DFT results

According to HSE06, tetragonal HfPdCu (P4/mmm) has a calculated Eg of 0.00 eV.
According to HSE12s, the (110) face of tetragonal Pd2AgGa (P4/mmm) (8.2 Å film) has a calculated Eg of 0.00 eV.
At the LDA level, the (010) face of orthorhombic ordered Ga0.4Al0.6As0.6Sb0.4 (Imm2) (8.3 Å film) shows a calculated Eg of 0.73 eV.
At the HSEsol+SOC level, the (001) face of triclinic KGeTe3 (P-1) (6.5 Å film) shows a calculated Eg of 0.58 eV.
At the HSEsol level, the (110) face of tetragonal Sc4TiN5 (I4/mmm) (6.6 Å film) shows a calculated Eg of 0.00 eV.
At the HSE06 level, tetragonal ordered Mg0.4Cd0.6Se0.4Te0.6 (I-4m2) shows a calculated Eg of 1.97 eV.
At the HISS level, the (100) face of monoclinic Ti4CO5 (C2/m) (12.2 Å film) shows a calculated Eg of 0.00 eV.
According to HSE06, a (001)-oriented film of HfZrCuSi4 (about 7 Å thick (on the ordered crystal's own axes), with Zn for the outermost Cu) has a calculated Eg of 0.00 eV.
According to HISS+SOC, the (11-20) face of trigonal MgAuP (P3m1) (4.1 Å film) has a calculated Eg of 1.71 eV.
According to r2SCAN, monoclinic La3Ni7Cu2 (C2/m) has a calculated Eg of 0.00 eV.
At the HISS level, LaVO4 (I41/a) shows a calculated Eg of 5.52 eV. Measurements on LaVO4 (monoclinic monazite, P21/c) find a band gap of 3.4 eV (powder, 300 K, diffuse reflectance).
At the HISS level, cubic Nb8Mn3Fe5 (Pm-3m) shows a calculated Eg of 0.00 eV.
At the HSE06 level, the (10-10) face of hexagonal TiNbSi (P-62m) (5.9 Å film) shows a calculated Eg of 0.00 eV.
According to HSEsol, TiP2O6F2 (P-3) has a calculated Eg of 4.59 eV.
According to SG4, orthorhombic CsTe (Pbam) has a calculated Eg of 1.02 eV.
At the HISS level, the (100) surface of ScAgGa (Immm) (4.5 Å film) shows a calculated Eg of 0.00 eV.